DFT results

According to DFT (r2SCAN), MnCu$_3$ (space group P4/mmm) has a largest site-resolved magnetic moment of 3.79 μ_B, a magnetisation μ$_{0M}$ of 0.00 T, an abs((N_↑ − N_↓)/(N_↑ + N_↓)) at E$_F$ of 0.00 % and an energy gain of the FM state over the most stable alternative spin configuration of -118 meV per magnetic atom.
At the DFT (r2SCAN) level, Fe$_2$NiH (space group Immm) shows a largest site-resolved magnetic moment of 2.73 μ_B, a magnetisation μ$_{0M}$ of 1.97 T, an abs((N_↑ − N_↓)/(N_↑ + N_↓)) at E$_F$ of 66 % and an energy gain of the FM state over the most stable alternative spin configuration of 52 meV per magnetic atom.
According to r²SCAN+U, AgCuO$_2$ (space group R$\bar{3}$m) has a largest site-resolved magnetic moment of 0.96 μ_B, a magnetisation μ$_{0M}$ of 0.00 T and an energy gain of the FM state over the most stable alternative spin configuration of -10 meV per magnetic atom.
At the DFT (r2SCAN) level, Hg$_4$Ni$_4$OF$_{13}$ (space group F$\bar{4}$3m) shows a largest site-resolved magnetic moment of 1.71 μ_B, a magnetisation μ$_{0M}$ of 0.00 T, an abs((N_↑ − N_↓)/(N_↑ + N_↓)) at E$_F$ of 0.00 % and an energy gain of the FM state over the most stable alternative spin configuration of -23 meV per magnetic atom.
According to DFT (r2SCAN), Mn$_2$CoSn (space group Imm2) has a largest site-resolved magnetic moment of 3.71 μ_B, a magnetisation μ$_{0M}$ of 0.00 T and an abs((N_↑ − N_↓)/(N_↑ + N_↓)) at E$_F$ of 0.00 %. In the lab, Mn2CoSn (F-43m) shows a saturation moment per atom of 0.745 μB (polycrystal, 5 K, SQUID).
At the hybrid DFT (HSE06) level, Gd$_2$Y$_2$O$_4$TeF$_2$ (space group I4/mmm) shows a largest site-resolved magnetic moment of 6.86 μ_B, a magnetisation μ$_{0M}$ of 0.00 T and an energy gain of the FM state over the most stable alternative spin configuration of -2 meV per magnetic atom.
At the r²SCAN+rVV10 level, Ba$_3$TiTe$_5$ (space group Imm2) shows a largest site-resolved magnetic moment of 0.99 μ_B, a magnetisation μ$_{0M}$ of 0.02 T and an energy gain of the FM state over the most stable alternative spin configuration of 20 meV per magnetic atom.
According to r²SCANh, MoBO4 (space group I41/amd) has a largest site-resolved magnetic moment of 0.55 μ_B, a magnetisation μ$_{0M}$ of 0.00 T and an energy gain of the FM state over the most stable alternative spin configuration of -63 meV per magnetic atom.
According to r²SCAN+U, Ca$_3$Mn$_2$W$_2$O$_{12}$ (space group P1) has a largest site-resolved magnetic moment of 3.28 μ_B, a magnetisation μ$_{0M}$ of 0.00 T and an energy gain of the FM state over the most stable alternative spin configuration of -9 meV per magnetic atom.
At the DFT (r2SCAN) level, Sc$_3$Zr$_5$N (space group P3m1) (remark: the magnetic order is undecided) shows a largest site-resolved magnetic moment of 0.28 μ_B, a magnetisation μ$_{0M}$ of 0.09 T, an abs((N_↑ − N_↓)/(N_↑ + N_↓)) at E$_F$ of 22 % and an energy gain of the FM state over the most stable alternative spin configuration of -1 meV per magnetic atom.
According to r²SCAN+U, CrTiO$_3$ (space group Cc) has a largest site-resolved magnetic moment of 2.37 μ_B, a magnetisation μ$_{0M}$ of 0.46 T and an energy gain of the FM state over the most stable alternative spin configuration of -39 meV per magnetic atom.
At the r²SCAN+U level, Ni$_2$MnO$_4$ (space group Cmmm) shows a largest site-resolved magnetic moment of 2.67 μ_B, a magnetisation μ$_{0M}$ of 0.49 T and an energy gain of the FM state over the most stable alternative spin configuration of -73 meV per magnetic atom.
At the r²SCAN+D4 level, Co$_3$Te$_4$I$_2$ (space group P$\bar{3}$m1) shows a largest site-resolved magnetic moment of 0.61 μ_B, a magnetisation μ$_{0M}$ of 0.00 T, an abs((N_↑ − N_↓)/(N_↑ + N_↓)) at E$_F$ of 0.00 % and an energy gain of the FM state over the most stable alternative spin configuration of -5 meV per magnetic atom.
At the DFT (r2SCAN) level, La$_6$MgIn (space group P$\bar{6}$m2) (remark: the magnetic order is undecided) shows a largest site-resolved magnetic moment of 0.11 μ_B, a magnetisation μ$_{0M}$ of 0.04 T, an abs((N_↑ − N_↓)/(N_↑ + N_↓)) at E$_F$ of 22 % and an energy gain of the FM state over the most stable alternative spin configuration of 2 meV per magnetic atom.
According to r²SCAN+U, CaNi$_4$O$_8$ (space group R$\bar{3}$m) has a largest site-resolved magnetic moment of 1.68 μ_B, a magnetisation μ$_{0M}$ of 0.00 T and an energy gain of the FM state over the most stable alternative spin configuration of -3 meV per magnetic atom.
According to DFT (r2SCAN), TlPb6BiNiSi6O21 (space group R32) (remark: the magnetic order is undecided) has a largest site-resolved magnetic moment of 1.71 μ_B, a magnetisation μ$_{0M}$ of 0.00 T and an energy gain of the FM state over the most stable alternative spin configuration of 0.0 meV per magnetic atom.
According to DFT (r2SCAN), TaMn2 (space group Fd-3m) has a largest site-resolved magnetic moment of 2.27 μ_B, a magnetisation μ$_{0M}$ of 0.00 T, an abs((N_↑ − N_↓)/(N_↑ + N_↓)) at E$_F$ of 0.00 % and an energy gain of the FM state over the most stable alternative spin configuration of -27 meV per magnetic atom.
According to DFT (r2SCAN), Fe2Co3NiGaSi (space group R3m) has a largest site-resolved magnetic moment of 3.11 μ_B, a magnetisation μ$_{0M}$ of 1.46 T, an abs((N_↑ − N_↓)/(N_↑ + N_↓)) at E$_F$ of 59 % and an energy gain of the FM state over the most stable alternative spin configuration of 18 meV per magnetic atom.
At the r²SCAN+U level, Fe$_5$O$_7$ (space group F$\bar{4}$3m) shows a largest site-resolved magnetic moment of 3.98 μ_B, a magnetisation μ$_{0M}$ of 1.04 T and an energy gain of the FM state over the most stable alternative spin configuration of -157 meV per magnetic atom.
At the DFT (r2SCAN) level, La$_4$MgW$_8$O$_{27}$ (space group P$\bar{3}$c1) (remark: the magnetic order is undecided) shows a largest site-resolved magnetic moment of 0.08 μ_B, a magnetisation μ$_{0M}$ of 0.02 T, an abs((N_↑ − N_↓)/(N_↑ + N_↓)) at E$_F$ of 2 % and an energy gain of the FM state over the most stable alternative spin configuration of 1 meV per magnetic atom.
According to DFT (r2SCAN), LiNi$_4$O$_5$ (space group I4/m) has a largest site-resolved magnetic moment of 1.49 μ_B, a magnetisation μ$_{0M}$ of 0.00 T, an abs((N_↑ − N_↓)/(N_↑ + N_↓)) at E$_F$ of 0.00 % and an energy gain of the FM state over the most stable alternative spin configuration of -42 meV per magnetic atom.
According to DFT (r2SCAN), G-phase Ta$_6$Co$_{16}$Si$_7$ (remark: the magnetic order is undecided) has a largest site-resolved magnetic moment of 1.11 μ_B, a magnetisation μ$_{0M}$ of 0.00 T, an abs((N_↑ − N_↓)/(N_↑ + N_↓)) at E$_F$ of 0.00 % and an energy gain of the FM state over the most stable alternative spin configuration of -9 meV per magnetic atom.
According to DFT (r2SCAN), MnVS3 (space group P21/m) has a largest site-resolved magnetic moment of 3.67 μ_B, a magnetisation μ$_{0M}$ of 0.00 T and an abs((N_↑ − N_↓)/(N_↑ + N_↓)) at E$_F$ of 0.00 %.
According to DFT (r2SCAN), Ta2Mn13Co8B6 (space group Fm-3m) (remark: the magnetic order is undecided) has a largest site-resolved magnetic moment of 3.50 μ_B, a magnetisation μ$_{0M}$ of 0.10 T, an abs((N_↑ − N_↓)/(N_↑ + N_↓)) at E$_F$ of 20 % and an energy gain of the FM state over the most stable alternative spin configuration of -81.8 meV per magnetic atom.
According to DFT (r2SCAN), Co$_4$PtGa$_5$ (space group R$\bar{3}$m) has a largest site-resolved magnetic moment of 2.20 μ_B, a magnetisation μ$_{0M}$ of 0.14 T, an abs((N_↑ − N_↓)/(N_↑ + N_↓)) at E$_F$ of 20 % and an energy gain of the FM state over the most stable alternative spin configuration of -9 meV per magnetic atom.
According to r²SCAN+rVV10, PaGeTe (space group I4/mmm) (remark: the magnetic order is undecided) has a largest site-resolved magnetic moment of 0.24 μ_B, a magnetisation μ$_{0M}$ of 0.05 T, an abs((N_↑ − N_↓)/(N_↑ + N_↓)) at E$_F$ of 37 % and an energy gain of the FM state over the most stable alternative spin configuration of -1 meV per magnetic atom.
According to DFT (r2SCAN), MnRuSn (space group Pnma) has a largest site-resolved magnetic moment of 3.88 μ_B, a magnetisation μ$_{0M}$ of 0.00 T, an abs((N_↑ − N_↓)/(N_↑ + N_↓)) at E$_F$ of 0.00 % and an energy gain of the FM state over the most stable alternative spin configuration of -80 meV per magnetic atom.
At the DFT (r2SCAN) level, TbReCo (space group Imma) (remark: 4f moments left out) shows a largest site-resolved magnetic moment of 1.58 μ_B, a magnetisation μ$_{0M}$ of 0.00 T, an abs((N_↑ − N_↓)/(N_↑ + N_↓)) at E$_F$ of 0.00 % and an energy gain of the FM state over the most stable alternative spin configuration of -12 meV per magnetic atom.
According to DFT (r2SCAN), Mn3FeSi4 (space group R3) has a largest site-resolved magnetic moment of 2.11 μ_B, a magnetisation μ$_{0M}$ of 0.91 T, an abs((N_↑ − N_↓)/(N_↑ + N_↓)) at E$_F$ of 53 % and an energy gain of the FM state over the most stable alternative spin configuration of 60 meV per magnetic atom.
At the DFT (r2SCAN) level, CoAu$_3$ (space group P$\bar{6}$m2) shows a largest site-resolved magnetic moment of 2.15 μ_B, a magnetisation μ$_{0M}$ of 0.00 T, an abs((N_↑ − N_↓)/(N_↑ + N_↓)) at E$_F$ of 0.00 % and an energy gain of the FM state over the most stable alternative spin configuration of -6.9 meV per magnetic atom.
According to hybrid DFT (HSE06), Cs$_5$CuNi$_2$Al$_2$O$_{10}$ (space group P1) (remark: the magnetic order is undecided) has a largest site-resolved magnetic moment of 0.83 μ_B, a magnetisation μ$_{0M}$ of 0.00 T and an energy gain of the FM state over the most stable alternative spin configuration of 0.0 meV per magnetic atom.
At the DFT (r2SCAN) level, Pd1 S4 U2 (space group Fdd2, No. 43) shows a largest site-resolved magnetic moment of 1.94 μ_B, a magnetisation μ$_{0M}$ of 0.31 T and an energy gain of the FM state over the most stable alternative spin configuration of 3 meV per magnetic atom.